Computed values

AlTlSb₂ (I4̄2d, No. 122) by r²SCAN => cell volume per atom 33.1 A^3/atom
MnFe₂ (Cmcm, No. 63), +1.2% biaxial strain in the (100) plane by PET-OMat-S (machine-learned potential) => cell volume per atom 10.4 A^3/atom
LaAuAs (P63/mmc) by TM => cell volume per atom 23.2 A^3/atom
CrAu₅ (Cmmm, No. 65) by PBEsol => cell volume per atom 16.6 A^3/atom
Si (Ia-3), at 1.5 GPa by PBEsol => cell volume per atom 17.7 A^3/atom; vs measured: Si (Ia-3) at ambient pressure: volume = 18.26 Å³/atom (diffraction)
LuAsO4 (I41/amd), at 6 GPa by PBEsol => cell volume per atom 12.1 A^3/atom; vs measured: LuAsO4 (I41/amd) at ambient pressure: volume = 12.53 Å³/atom (diffraction)
HfZrCGe (P6̄m2, No. 187) by TM => cell volume per atom 15.9 A^3/atom
In₆GaP₃As₄ (R3m, No. 160) by PET-OMat-S (machine-learned potential) => cell volume per atom 27.4 A^3/atom
GaAl₂N₃ (Imm2, No. 44) by BEEF-vdW => cell volume per atom 11.1 A^3/atom
Ga₂AlP₂As (P3̄m1, No. 164) by HSE03 => cell volume per atom 17.3 A^3/atom
SrAgO₂ (C2/m, No. 12), +1.2% uniaxial strain along [001] by r²SCAN+D3(BJ) => cell volume per atom 15.3 A^3/atom
CaO2 (Immm) by MS2 => cell volume per atom 12.8 A^3/atom